Calculated properties

PBEsol predicts that GaAl4N2P3 (space group #119) (remark: without LO-TO splitting) has a maximum zone-center phonon frequency (no LO-TO splitting) of 579 cm⁻¹.

PET-MAD-S 1.6+D3(BJ) (machine-learned potential) predicts that TiPtS2Se2 (space group #8) (remark: without LO-TO splitting) has a maximum zone-center phonon frequency (no LO-TO splitting) of 400 cm⁻¹.

PET-MAD-S 1.6+D3(BJ) (machine-learned potential) predicts that HgAlSF (space group #156) (remark: without LO-TO splitting) has a maximum zone-center phonon frequency (no LO-TO splitting) of 838 cm⁻¹.

MACE-MPA-0 (machine-learned potential) gives Sc4TiO8 (space group #12) (remark: without LO-TO splitting) a maximum zone-center phonon frequency (no LO-TO splitting) of 678 cm⁻¹.

r2SCAN predicts that Al3P2As (space group #115) has an enthalpy of formation of -0.70 eV per atom.

HSE06 predicts that Ti2NbWN2 (space group #99) has a V/N of 12.2 Å³/atom.

r2SCAN predicts that Mg2GeO4 (space group Imma) has a static dielectric constant ε0 of 8.1.

r2SCAN gives BaCaSe6 (space group #38) a V/N of 31.4 Å³/atom.

r2SCAN gives silver indium diselenide (space group #166) (-0.75% (11-20) biaxial strain) a V/N of 22.4 Å³/atom. As measured, unstrained AgInSe2 (I-42d) has a volume of 27.00 Å³/atom (diffraction).

PBEsol gives δ′-niobium mononitride (space group #194) (-0.8% axial strain in the [0001] direction) (remark: without LO-TO splitting) a maximum zone-center phonon frequency (no LO-TO splitting) of 670 cm⁻¹.

TM predicts that In4NAs3 (space group R3m) has a V/N of 24.7 Å³/atom.

MS1 gives Cd4SnSe5 (space group I4/mmm) (-1% uniaxial strain along [110]) a DOS near EF (about ±0.2 eV) of 0.161 states/eV per atom.

CAM-B3LYP predicts that Rb2LaYO4 (space group #10) has a theoretical VBM–CBM gap of 7.77 eV.

HSE06 predicts that MgHg2Zn2Se5 (space group #119) has a V/N of 26.2 Å³/atom.

PBEsol gives ThTlInF6 (space group P-6) (+1.5% biaxial strain in the (0001) plane) an elastic strain energy of 2.208 meV/atom and a mean biaxial stress (tension positive) of 1.352 GPa.

AFQMC predicts that MgCdO2 (space group #166) has a cohesive energy per atom of 4.141 eV per atom.

SOGGA11 gives Zr5Sn (space group Cmmm) an enthalpy of formation of -0.30 eV per atom.

PBEsol+SOC gives OsPdBi (space group #216) a c44 of 34.07 GPa, a VRH Poisson's ratio of 0.422, a longitudinal sound speed in the polycrystalline material of 3.597 km/s, an aggregate shear-wave velocity VS of 1.323 km/s and an elastic-constant Debye temperature TD of 164.9 K.

PET-MAD-S 1.6 (machine-learned potential) gives Cs2AuH (space group #166) an enthalpy of formation of -0.25 eV per atom.

HSE06 gives Rb2VI3F (space group #71) (cell parameters taken from K2VI3F) (remark: without LO-TO splitting) a maximum zone-center phonon frequency (no LO-TO splitting) of 322 cm⁻¹.

PBEsol predicts that Rb2PN5 (space group #69) has a conduction-band effective mass of 1.05 m0.

PBEsol predicts that CuAgGeS2Te (space group #8) ((010) biaxial strain, ε∥ = +3%, ε⊥ = 0) (remark: doubtful: two programs disagree under PBEsol) has an elastic strain energy of 17.68 meV/atom.

PBEsol predicts that LiNbRhIn (space group F-43m) has a c44 of 95.38 GPa, a VRH Poisson's ratio of 0.298, a longitudinal sound speed in the polycrystalline material of 5.389 km/s, an aggregate shear-wave velocity VS of 2.893 km/s and an elastic-constant Debye temperature TD of 386.8 K.

r²SCAN+SOC predicts that InGaSbAs (space group #129) has a V/N of 23.9 Å³/atom.